First-principles data

Fe2Ca3O5 (Immm)
functional: r2SCAN-L
N(E) within ~0.2 eV of E_F: 0.416 states/eV per atom
DOS spin polarization near E_F: -51.96 %
maximum local spin moment: 2.964 μB

GaIn2Sc3N6 (P3m1)
functional: DFT (PBEsol)
hole eff. mass (directional harmonic avg.): 0.688 m_e
Hill shear modulus: 49.03 GPa
Young's modulus (Voigt–Reuss–Hill average): 132.1 GPa
C11: 231.4 GPa
C12: 124.4 GPa

La2TiInO6 (R-3)
functional: hybrid DFT (HSE06)
formation energy: -2.97 eV atom⁻¹

CoAuS2 (R-3m)
functional: DFT (PBEsol)
Hill shear modulus: 46.48 GPa
Young's modulus (Voigt–Reuss–Hill average): 124.2 GPa
maximum zone-centre phonon frequency ω_max of the modelled cell: 440.3 1/cm
Poisson's ratio ν_H in the Hill approximation: 0.336
polycrystalline P-wave velocity: 4.806 km s⁻¹
v_t (polycrystal): 2.386 km s⁻¹

Pb3Co2Mn (Cmmm)
functional: DFT (LDA)
remark: doubtful: it includes the strain energy of another functional's geometry
formation energy: 0.43 eV atom⁻¹

kesterite ZnAg2GeS4 (I-4)
functional: vdW-DF2
formation energy: -0.54 eV atom⁻¹
experimental value: ZnAg2GeS4 (phase not stated): formation enthalpy -449.2 kJ/mol (298.15 K, from equilibrium with GeS, GeS2 and ZnS, extrapolated from about 500 K, EMF of galvanic cells)

HgMgS2 (P3m1)
functional: DFT (r2SCAN)
electron effective mass m*: 0.15 m_e

tetragonal WO3 (P4/nmm)
functional: DFT (r2SCAN)
atomic volume: 13.9 A^3/atom
experimental value: volume 13.83 Å³/atom (diffraction)